Simulation summary

[r²SCAN] paolovite (SnPd2): magnetic moment = 0.00 μB/atom
[HSE06] alpha-quartz GeO2: calculated least direct gap = 5.58 eV, calculated band gap with spin-orbit coupling = 5.48 eV, density = 4.11 g/cm³, energy above competing phases = 11 meV/atom [experiment: band gap 6.6 eV (hexagonal, quartz type), density 4.228 g/cm³ (α-quartz type, 298 K)]
[r2SCAN+rVV10] Ta2SrN4 (Pnma, #62): formation energy = -1.40 eV/atom
[RPA, on RPBE's structures] Ti4ZnCuN3 (0001) surface (P3m1, #156), sites: 1: adsorption energy of O in the RPA = -0.53 eV, adsorption energy of CO in the RPA = -0.67 eV, adsorption energy of O less that of CO in the RPA = 0.14 eV
[r²SCAN] TaBaO3 (Pm-3m, #221): density = 8.88 g/cm³, energy above competing phases = 40 meV/atom, cohesive energy = 6.85 eV/atom, states at Fermi level = 0.23 per eV per atom
[the study of a defect (r2SCAN, against HSE06's band edges)] GaSr3Te4 (R-3m, #166), Te vacancy (V(Te)): defect's formation energy in mid-gap, under the growth that favours it = 1.92 eV
[r2SCAN+rVV10] AlMn2N3 (P-3m1, #164): largest atomic moment = 3.34 μB, magnetisation = 0.00 T, size of the spin polarisation at Fermi level = 0.00 %, lead of parallel spins over the best other order = -105 meV per magnetic atom
[r2SCAN+rVV10] TiPdSrBaO6 (100) surface (F-43m, #216) (remark: may be polar): surface energy = 1.46 J/m2
[Boltzmann equation in PET-OMat, on a structure that the potential relaxed and DFT didn't] Ta2MnCu3Rb6Se4S8 (Fddd, #70), temperature: 300 (remark: without scattering by spins): lattice thermal conductivity along b at 300 K by the Boltzmann equation in a learned potential = 0.25 W/(m K), lattice thermal conductivity along c at 300 K by the Boltzmann equation in a learned potential = 0.22 W/(m K)
[r2SCAN+rVV10] CaTe2O2F10 (P-1, #2): shear modulus = 9 GPa, Young's modulus = 22 GPa
[r2SCAN+rVV10] Sc2AuAgO4 (P2/c, #13): shear modulus = 43 GPa, Young's modulus = 117 GPa
[DD-r2SCANH with spin-orbit coupling] ordered In0.5Ga0.5F2 (Pnma, #62): excess of the least direct gap over the band gap by DD-r2SCANH = 0.00 eV
[r2SCAN+U] wolframite-type NiMoO4 (P2/c): largest atomic moment = 1.69 μB, magnetisation = 0.00 T, lead of parallel spins over the best other order = -10 meV per magnetic atom [experiment: NiMoO4 (C2/m): ordered moment 1.45 μB (for Ni, 1.5 K, neutron powder diffraction)]
[r2SCAN+rVV10] Ca3Mn2C5N10 (C2/m, #12): holes' least distance to the next band, among the states near their edge = 0.00 eV, hole mass in the lightest direction = 1.86 mₑ, hole mass in the heaviest direction = 5.66 mₑ, distance from the holes' edge to the other spin's = 0.00 eV, holes' distance to the next band at their edge = 0.02 eV
[r²SCAN] V2Ag4O7 (C2, #5): magnetic moment = 0.00 μB/atom
[r²SCAN] BaSi3O7 (Ama2, #40): volume = 14.9 Å³/atom
[r²SCAN] AlCa2LiSi2 (Pmc21, #26): shear modulus = 44 GPa, Young's modulus = 104 GPa
[r²SCAN] Zr2HfGe (100) surface (P42/n, #86): surface energy = 1.92 J/m2
[r2SCAN+rVV10, against HSE06's band edges] CrMg3N4 (I-42m, #121), substitutional Li on the Mg site (Li(Mg)): defect's acceptor level, above the valence-band top = 0.60 eV, defect's deepest level, from the nearer band edge = 0.60 eV, defect's classical barrier to capture = 1.44 eV
[HSE06] ordered Sn0.1Si0.9 (Imm2, #44): calculated band gap = 0.71 eV
[r²SCAN] CsSc6Ir6Al2Te2 (P-4m2): calculated band gap = 0.00 eV
[r²SCAN] Fe (Cm, #8): calculated band gap = 0.00 eV [experiment: Fe (phase not stated): band gap 0 eV (a metal, no gap)]
[r2SCAN+rVV10] ZrNa2Se2 (P-3m1, #164): volume = 25.8 Å³/atom
[r²SCAN] Mo2Na2O7 (Cmce, #64): volume = 14.2 Å³/atom